First-principles data

r2SCAN with independent particles and HSE06's gap, where absorption reaches 1 per μm gives LiMg2TcN4 (Pc) (remark: by direct transitions alone, 0.11 eV above the indirect gap) a photon energy at which the absorption coefficient reaches 1 μm⁻¹ of 3.26 eV.
r²SCAN gives ScAlCO (P63mc) a lattice thermal conductivity along the most conductive direction at room temperature (BTE, r2SCAN) of 27.70 W m-1 K-1, a phonon mean free path at 50% cumulative lattice thermal conductivity at room temperature (BTE, r2SCAN) of 55.6 nm, a directionally averaged lattice thermal conductivity κl at room temperature for a monoisotopic composition (Peierls–Boltzmann equation, r2SCAN) of 26.38 W m-1 K-1 and a τ_4ph⁻¹/τ_tot⁻¹ for heat-carrying modes (r2SCAN-BTE, T = 300 K) of 3 %.
GGA-PBE predicts that La5MgPtCu (Amm2) has a ΔEf of -0.35 eV/atom.
HSE gives rock-salt barium monotelluride a calculated Eg^dir of 2.71 eV.
HSE gives Li2SrTa2O7 (I4/mmm) a calculated band gap of 3.72 eV. Measurements on it find a band gap of 3.9 eV (powder, diffuse reflectance).
r2SCAN+rVV10 gives GaZrS3 (R3m) a calculated density of 3.83 g/cm³, a ΔE vs. competing phases of 3 meV per atom and a cohesive energy of 5.03 eV/atom.
r2SCAN+rVV10 gives SrS4O13 (C2/c) a static k value of 5.4.
r2SCAN+rVV10 gives cubic zirconium oxide (Fm-3m) a ΔEf of -3.76 eV/atom. Experiment gives ZrO2 (monoclinic, P21/c) a formation enthalpy of -258.5 kcal/mol (298 K).
r²SCAN gives Tl3OCl (P63/mmc) an ε_elec from r2SCAN of 6.21.
r2SCAN+rVV10 predicts that RbAg2Sc3Te6 (C2/m) has a ΔEf of -1.11 eV/atom.
r²SCAN predicts that BaSn3Te2S2 (Pm) has a calculated density of 5.44 g/cm³ and a cohesive energy of 3.63 eV/atom.
r2SCAN+rVV10 gives LN-type zinc tin trioxide a volume of 11.2 Å³/atom.
r²SCAN predicts that Ac2Zr3O9 (Pmma) has a ΔEf of -3.74 eV/atom.
derived from perturbation theory for the dielectric response (r2SCAN) gives massicot (plumbous oxide) an in-plane birefringence of 0.113.
r2SCAN+rVV10 gives BaHgS2 (Pmc21) a calculated density of 6.01 g/cm³, a ΔE vs. competing phases of -24 meV per atom and a cohesive energy of 3.68 eV/atom. When it is measured, the density is 5.92 g/cm³ (measured density).
r²SCAN gives TiMoRu2As2 (P-4m2) a total magnetic moment per atom of 0.00 μB per atom.